Nb4N5 (I4/m): theory against experiment

### Volume
| source | value | notes |
|---|---|---|
| PET-OMAD-S (machine-learned potential) | 11.05 Å³/atom | calculated |
| PBEsol | 11.02 Å³/atom | calculated |
| r2SCAN | 11.25 Å³/atom | calculated |
| r²SCAN+rVV10 | 11.19 Å³/atom | calculated |
| PET-MAD-S 1.6 (machine-learned potential) | 11.22 Å³/atom | calculated |
| HSE06 | 11.04 Å³/atom | calculated |
| PBE | 11.32 Å³/atom | calculated |
| PET-OMat-S (machine-learned potential) | 11.54 Å³/atom | calculated |
| HSEsol | 10.87 Å³/atom | calculated |
| MACE-MPA-0 (machine-learned potential) | 11.45 Å³/atom | calculated |
| experiment | 11.28 Å³/atom | diffraction |

### Lattice constant a
| source | value | notes |
|---|---|---|
| PBEsol | 6.821 Å | calculated |
| r2SCAN | 6.883 Å | calculated |
| PBE | 6.886 Å | calculated |
| experiment | 6.853 Å | powder |
| experiment | 6.873 Å | diffraction |

### Lattice constant c
| source | value | notes |
|---|---|---|
| PBE | 4.29 Å | calculated |
| r2SCAN | 4.278 Å | calculated |
| PBEsol | 4.261 Å | calculated |
| experiment | 4.27 Å | powder |
| experiment | 4.298 Å | diffraction |